Computed values

Compound	Symmetry	System	Functional	Remark	Result	experiment
Ba2ZrPbO6	P4/mmm	+3% uniaxial strain along [001]	PBE0@PBE	-	theoretical lowest direct band-gap energy E_dir 2.556 eV	-
CuO	-	freestanding sheet, uniaxial ΔL/L0 = -1.2% along the in-plane direction orthogonal to a shortest lattice vector	revPBE	-	electronic DOS in a window of about ±0.2 eV centered on the Fermi energy 0.442 states/eV per atom	-
Fe6CoPt	P4/mmm, no. 123	biaxial ε∥ = +1.6%, (100) plane	PET-OMat-S (machine-learned potential)	-	mean atomic volume 13 Å3/atom	-
cubic perovskite CsMnF3	-	-	PBEsol0	not the ground state	theoretical band gap 5.3 eV	-
SiCO4	P21	-1.2% biaxial strain in the (001) plane	HSE06@PBE	-	theoretical band gap 8.5 eV	-
CdSnO2	P4mm, no. 99	pressure: 0.5 GPa	r2SCAN+D3(BJ)	-	theoretical band gap 0.6 eV	-
Sb2S3	R-3m	-	vdW-DF-cx	-	wavenumber of the lowest-lying optical phonon at the Brillouin zone centre (negative if imaginary) 62.24 1/cm	-
Cs2NaInI6	P4/mmm, no. 123	pressure: 1.5 GPa	DFT-PBEsol	-	unit cell dimension a 5.860 Å; c 11.59 Å; crystal density 4.860 g/cm³; average nearest-neighbor distance 3.073 Å; distance from indium to the closest atom in its first coordination shell 2.761 Å; largest In–ligand distance in the first coordination shell 2.930 Å	-
Cs2Ge2Cl3Br3	P-4m2, no. 115	constrained to the Cs2Sn2Cl3Br3 lattice	DFT-HSE06	-	theoretical lowest direct band-gap energy E_dir 2.127 eV	-
Na6BiAs	P4/mmm, no. 123	-	DFT-r2SCAN	doubtful: the result may have an error that comes from the set-up or the analysis	bulk modulus B0 25 GPa	-
AgAlO2	P3m1, no. 156	-	DFT-PBEsol	-	mean atomic volume 12 Å3/atom	AgAlO2 (P63/mmc): volume = 11.09 Å³/atom (diffraction)
ordered Si0.125Ge0.875	P-43m, no. 215	biaxial ε∥ = -1%, (110) plane	DFT-r2SCAN	-	theoretical lowest direct band-gap energy E_dir 0.705 eV	-
Ba2NiMoS6	Fm-3m, no. 225	-	AM05	-	electronic DOS in a window of about ±0.2 eV centered on the Fermi energy 0.651 states/eV per atom	-
MgZnW2O8	P2, no. 3	-	MACE-MPA-0 (machine-learned potential)	-	bulk modulus B0 131 GPa	-
L10 FePd	-	pressure: 2.5 GPa	DFT-PBEsol	without LO-TO splitting	maximum zone-center phonon frequency (no LO-TO splitting) 258 1/cm	-
FeCo2NiB2	Cm, no. 8	-	BLYP	-	theoretical band gap 0.0 eV	-
ZnPbO2	P4mm, no. 99	+1.6% axial strain in the [110] direction	HSE06@PBE	-	theoretical band gap 2.9 eV	-
wolframite InTaO4	-	-	DFT-PBE	without LO-TO splitting	maximum zone-center phonon frequency (no LO-TO splitting) 779 1/cm	highest zone-centre phonon = 829 cm⁻¹ (powder, Raman scattering)
TaNbW2Se8	Pm, no. 6	-	PET-OMAD-S (machine-learned potential)	-	bulk modulus B0 87 GPa	-
Cd2Mg2S3Se	Cm, no. 8	-	DFT-PBEsol	-	orientationally averaged effective hole mass (harmonic average) 0.581 m_e	-
AlTaO4	P-6m2	-	MACE-MPA-0 (machine-learned potential)	doubtful: it includes the strain energy of another functional's geometry	formation enthalpy -2.2 eV/atom	-
K2TlScBr6	Fm-3m, no. 225	-	DFT-PBEsol	-	unit cell dimension a 11.39 Å; crystal density 3.627 g/cm³; average nearest-neighbor distance 2.948 Å; distance from potassium to the closest atom in its first coordination shell 4.033 Å; largest K–ligand distance in the first coordination shell 4.033 Å	-
ZrTi2MoN4	R3m	+1.12% shear strain between [0001] and [1-100]	PET-MAD-S 1.6 (machine-learned potential)	-	strain energy Es 0.666 meV/atom; shear stress 1.928 GPa	-
Fe2PtNi	P2/m, no. 10	-	MACE-MPA-0 (machine-learned potential)	without LO-TO splitting	maximum zone-center phonon frequency (no LO-TO splitting) 248 1/cm	-